Calculated properties

According to MACE-MPA-0+D3(BJ) (machine-learned potential), SrTiO3 (P63/mmc) (-1% uniaxial strain along [1-100]) has a mean atomic volume of 12.4 A^3/atom. As measured, unstrained SrTiO3 (Pm-3m) has a volume of 11.91 Å³/atom (diffraction).
According to GGA-PBEsol, cubic PtAu intermetallic (Pm3̄m, no. 221) has a mean atomic volume of 16.1 A^3/atom.
According to GGA-PBEsol, rhombohedral AsCdPTi (R3m, no. 160) (biaxially strained by -2% in the (0001) plane) has a mean atomic volume of 23.8 A^3/atom.
At the GGA-PBEsol level, NiFe (Pmmn) (+1% biaxial strain in the (001) plane) shows a mean atomic volume of 10.9 A^3/atom. Experimentally, unstrained NiFe (P4/mmm) has a volume of 11.49 Å³/atom (diffraction).
At the GGA-PBEsol level, monoclinic ordered In₀.₂₅Al₀.₅Ga₀.₂₅P₀.₂₅As₀.₇₅ (Pm, no. 6) (biaxially strained by +1.5% in the (001) plane) shows a mean atomic volume of 23.8 A^3/atom.
At the GGA-PBEsol level, Sn2Ge4Se3Te3 (Cm) shows a mean atomic volume of 25.8 A^3/atom.
At the SevenNet-l3i5+D3(BJ) (machine-learned potential) level, alpha-CuInSe₂ (at 1 GPa) shows a mean atomic volume of 24.1 A^3/atom. In experiments on CuInSe2 (I-42d) at ambient pressure, the volume is 24.26 Å³/atom (diffraction).
At the GGA-PBEsol level, AgCuNiSn (R3m) (at 20 GPa) shows a mean atomic volume of 13.3 A^3/atom.
According to MACE-MPA-0+D3(BJ) (machine-learned potential), Sr2ZrTiO6 (I4/m) has a mean atomic volume of 13.1 A^3/atom.
According to PET-OMat-S (machine-learned potential), orthorhombic GeSiSn (Imm2, no. 44) has a mean atomic volume of 26.2 A^3/atom.
According to GGA-PBEsol, tetragonal ordered Nb₀.₅Ta₀.₅Mo (P4/mmm, no. 123) has a mean atomic volume of 16.3 A^3/atom.
According to PET-OMAD-S (machine-learned potential), rhombohedral CGeSSn (R3m, no. 160) (at 4 GPa) has a mean atomic volume of 17.8 A^3/atom.
According to GGA-PBE, rhombohedral ordered PbSe₀.₂₅Te₀.₇₅ (R3m, no. 160) has a mean atomic volume of 45.3 A^3/atom.
According to PET-OMAD-S (machine-learned potential), orthorhombic ZrPtSi (zirconium platinum silicide) (Pnma, no. 62) has a mean atomic volume of 16.0 A^3/atom. Experimentally, it has a volume of 16.17 Å³/atom (295 K, diffraction).
According to CHGNet 0.3.0+D3(BJ) (machine-learned potential), W3MoSe8 (Pmm2) (-2% biaxial strain in the (010) plane) has a mean atomic volume of 19.5 A^3/atom.
At the MACE-MPA-0 (machine-learned potential) level, Ag2CuSn (Pmm2) (-1% biaxial strain in the (001) plane) shows a mean atomic volume of 17.7 A^3/atom.